Calculated properties

Formula, Symmetry, Case, Method, Remark, Result, experiment
ZrNbN2, P4/mmm, "[110], [001] shear strain component = +2.25%", GGA-PBEsol, -, density of states within about 0.2 eV of the Fermi energy 0.438 states/eV per atom; ⟨v_F⟩ 8.458 10⁵ m/s; ΔE vs. the undeformed cell 1.722 meV/atom; shear stress σ_s 2.389 GPa, -
CsRbLi4As2, Pmm2, -, MVS, -, electron band mass 0.32 m_0, -
AgZn2AlSe4, I-42m, -, DFT-LDA, -, V/N 23.0 Å³/atom, -
Tl2ICl, Amm2, "biaxial ε_∥ = +1%, (001) plane", HSE, -, calculated lowest direct band-gap energy E_dir 2.372 eV, -
Ti3NbCN3, R3m, -, r²SCAN, -, "ρ_ab (phonon-limited, 300 K) 23.93 μΩ·cm; phonon-limited electrical resistivity ρ_c at 300 K 41.77 μΩ·cm; electron-phonon coupling strength λ 0.788; conduction-electron mean free path at 300 K 3.249 nm", -
HgPbS, Pmn21, -, PET-OMAD-S (machine-learned potential), -, V/N 28.3 Å³/atom, -
CdCN2 (cadmium carbodiimide), R-3m, uniaxially strained by -0.75% along [1-100], r²SCAN, -, V/N 13.3 Å³/atom, unstrained CdCN2 (R-3m): volume = 13.10 Å³/atom (diffraction)
hexagonal delafossite ScCuO2, -, uniaxially strained by -1% along [1-100], SevenNet-0 (machine-learned potential), -, ΔE vs. the undeformed cell 0.572 meV/atom; uniaxial tensile stress (negative in compression) -1.396 GPa, -
TaRu3Ge2, P4/mmm, uniaxially strained by -1.6% along [001], PET-OMat-S (machine-learned potential), without LO-TO splitting, top zone-centre optical mode 250 cm⁻¹, -
Al3AsSb2, P3m1, "biaxial ε_∥ = -2.4%, (0001) plane", GGA-PBEsol, doubtful: two programs disagree under PBEsol, phonon thermal conductivity along the c-axis at 300 K 22.81 W/(m K), -
PdAg2Ga, Fmmm, -, GGA-PBEsol, -, density of states within about 0.4 eV of the Fermi energy 0.316 states/eV per atom; arithmetic mean of the Voigt and Reuss shear moduli 29.13 GPa; isotropic Young's modulus in the Voigt–Reuss–Hill (VRH) scheme 81.18 GPa; ω_max(Γ) of the simulation cell 217.6 cm⁻¹; polycrystalline Poisson's ratio ν (Hill average) 0.393; polycrystalline longitudinal elastic wave velocity v_l 4.000 km/s, -
TaPd2Zn, P4/mmm, -, HSE, -, calculated E_gap 0.00 eV, -
β-dimagnesium silicide, -, uniaxially strained by +1.2% along [001], DFT-LDA, -, ΔE vs. the undeformed cell 1.105 meV/atom; uniaxial tensile stress (negative in compression) 1.426 GPa, -
Hf3VC4, Pm-3m, -, GAM, -, polycrystalline Poisson's ratio ν (Hill average) 0.207; polycrystalline longitudinal elastic wave velocity v_l 6.366 km/s; polycrystalline transverse sound velocity 3.868 km/s; Debye temperature Θ_D from the average sound velocity 562.5 K, -
Rb2InLuS4, P2/m, -, GGA-PBEsol, -, V/N 25.1 Å³/atom, -
Ti2Mo2Ru, I4/mmm, -, rev-vdW-DF2, doubtful: it includes the strain energy of another functional's geometry, formation energy -0.43 eV atom⁻¹, -
ZrRuNiIn, F-43m, -, optB88-vdW, -, density of states within about 0.2 eV of the Fermi energy 0.758 states/eV per atom; ⟨v_F⟩ 3.525 10⁵ m/s, -
CaMgTl2Br3Cl3, P1, -, GGA-PBEsol, -, mean long-wavelength refractive index 1.995, -
Cs4TlBr5, I4, "biaxial ε_∥ = -0.5%, (001) plane", GGA-PBEsol, -, V/N 43.9 Å³/atom, -
Cs2Sb2STe3, P1, -, r²SCAN, -, mean electronic dielectric constant ε_∞ 5.892; mean long-wavelength refractive index 2.427, -
Cu5Ag3, Amm2, -, DFT-LDA, -, density of states within about 0.2 eV of the Fermi energy 0.326 states/eV per atom, -
Ti8Si5C, I-4, -, GGA-PBEsol, -, density of states within about 0.4 eV of the Fermi energy 0.649 states/eV per atom; arithmetic mean of the Voigt and Reuss shear moduli 77.76 GPa; isotropic Young's modulus in the Voigt–Reuss–Hill (VRH) scheme 198.2 GPa; single-crystal elastic constant C11 321.0 GPa; single-crystal elastic constant C12 84.14 GPa; single-crystal elastic constant C13 63.54 GPa, -
LiGaTe2 (lithium gallium ditelluride), I4/mcm, -, BEEF-vdW, -, softest optical mode frequency at q = 0 (negative if unstable) -204.9 cm⁻¹, -
Pt6InGe, P4/mmm, -, SevenNet-0 (machine-learned potential), -, softest optical mode frequency at q = 0 (negative if unstable) 28.70 cm⁻¹, -
MgCd2Se3, Cmc21, "biaxial ε_∥ = -1%, (001) plane", r²SCAN, -, softest optical mode frequency at q = 0 (negative if unstable) 37.57 cm⁻¹, -
Mo2GeSi3, Amm2, -, GGA-PBEsol, -, electrical resistivity at 300 K 17.2 μΩ·cm, -
CaB2C2, Pnnm, -, r2SCAN+rVV10, doubtful: it includes the strain energy of another functional's geometry, formation energy -0.33 eV atom⁻¹, -
NbNi3, Pmmn, +1.6% biaxial strain in the (010) plane, MS-PBEl, -, V/N 12.3 Å³/atom, unstrained NbNi3 (Pmmn): volume = 12.44 Å³/atom (diffraction)
HfSe2 (hafnium(IV) selenide), Pbca, -, DFT-LDA, doubtful: it includes the strain energy of another functional's geometry, formation energy -1.23 eV atom⁻¹, -
Ag5Sn, R32, -, DFT-LDA, -, density of states within about 0.2 eV of the Fermi energy 0.276 states/eV per atom, -
ScLiSTe, R-3m, -, DFT-LDA, -, V/N 21.1 Å³/atom, -
KNbO3, Amm2, -0.8% biaxial strain in the (010) plane, PET-OMat-S+D3(BJ) (machine-learned potential), -, V/N 13.2 Å³/atom, unstrained KNbO3 (Amm2): volume = 12.94 Å³/atom (diffraction)